When P_Se in ordered GeSe0.25Te0.75 [Cm] (site fraction 1/4) is calculated with r2SCAN, the calculated widest DOS gap near the Fermi level E_F is 0.356 eV and the calculated HOMO-LUMO gap is 0.000 eV.

When Si_Sn[0] in ordered Sn0.25Si0.75 [Pmmn] (simulation box of 32 atoms) is calculated with sX-LDA, the calculated widest DOS gap near the Fermi level E_F is 0.544 eV and the calculated HOMO-LUMO gap is 0.544 eV.

When v_Ta[0] (site 1 of 3) in ordered Ta1.5Nb0.5O5 [P1] (simulation box of 28 atoms) is calculated with GW (G0W0@r2SCAN), the calculated widest DOS gap near the Fermi level E_F is 3.983 eV and the calculated HOMO-LUMO gap is 3.983 eV.

Measurements on ZnSe (P63mc) find a band gap of 2.8 eV (wurtzite, 0 K, direct). We ran mBEEF on hexagonal zinc selenide and found that its calculated widest DOS gap near the Fermi level E_F is 2.102 eV and its calculated HOMO-LUMO gap is 2.102 eV.

We ran r2SCAN on Ge_Al (site 4 of 4) in Ga4Al4AsSb7 [Cm] (site fraction 1/12) and found that its calculated widest DOS gap near the Fermi level E_F is 0.505 eV and its calculated HOMO-LUMO gap is 0.000 eV.

We ran HSE06 on Cl_Se in Cu2CdSnS2Se2 [Fmm2] (site fraction 1/8) and found that its calculated widest DOS gap near the Fermi level E_F is 1.087 eV and its calculated HOMO-LUMO gap is 0.000 eV.

We ran HSE06 on a neutral Ge vacancy in CaGeO3 [R-3] (40-atom cell) and found that its calculated widest DOS gap near the Fermi level E_F is 3.216 eV, its calculated HOMO-LUMO gap is 0.490 eV, its M_tot per cell is 2.001 μB and its maximum local spin moment is 0.629 μB.

We ran PBEsol+D3 on a neutral Si vacancy (site 2 of 5) in SnSi5N8 [Pm] (28-atom cell) and found that its calculated widest DOS gap near the Fermi level E_F is 1.798 eV and its calculated HOMO-LUMO gap is 1.798 eV.

Measurements on undoped LaAlO3 (perovskite, R-3c) find a band gap of 5.6 eV. We ran HSE06 on Ru_Al in rhombohedral perovskite lanthanum aluminate (x_Ru = 12.5%) (remark: doubtful) and found that its calculated widest DOS gap near the Fermi level E_F is 2.182 eV.

We ran optPBE-vdW on a neutral O vacancy in Cs3SO4F [P-43m] (36-atom cell) and found that its calculated widest DOS gap near the Fermi level E_F is 3.602 eV and its calculated HOMO-LUMO gap is 3.602 eV.

When Pb6SnS7 [Immm] is calculated with r2SCAN, the calculated widest DOS gap near the Fermi level E_F is 0.414 eV and the calculated HOMO-LUMO gap is 0.414 eV.

In the lab, undoped TlSbP2S6 (P21) shows a band gap of 2.34 eV (powder, diffuse reflectance). When In_Tl in TlSbP2S6 [P2_1] (site fraction 1/4) is calculated with HSEsol, the calculated widest DOS gap near the Fermi level E_F is 2.676 eV and the calculated HOMO-LUMO gap is 2.676 eV.